When Pt3NiGe2Si2 in Pm (-1.2% uniaxial strain along [001]) is calculated with r²SCAN, the V/N is 15.0 A^3/atom.

When D023 hafnium trialuminide in I4/mmm, no. 139 is calculated with TPSS, the V/N is 16.9 A^3/atom.

Measurements on LaVO3 (Pm-3m) find a volume of 11.96 Å³/atom (diffraction). We ran SevenNet-l3i5 (machine-learned potential) on LaVO3 in Pm-3m and found that its V/N is 12.4 A^3/atom.

When GaSe (P63/mmc) is measured, the volume is 24.13 Å³/atom (diffraction). When 2H β-gallium selenide is calculated with PET-OMAD-S+D3(BJ) (machine-learned potential), the V/N is 22.9 A^3/atom.

We ran PET-OMAD-S+D3(BJ) (machine-learned potential) on Ga2NP in P-6m2, no. 187 (remark: doubtful: it relaxed to a cell whose proportions differ from the given one's by over 8%) and found that its V/N is 16.0 A^3/atom.

When GdLaP10 in P2_1/m, no. 11 is calculated with PBE+U, the V/N is 21.6 A^3/atom.

We ran PBE on CdHgBeTe3 in P3m1 (-1.5% uniaxial strain along [1-100]) and found that its V/N is 31.4 A^3/atom.

When Nb6WC2N5 in P3m1, no. 156 is calculated with PBEsol, the V/N is 10.7 A^3/atom.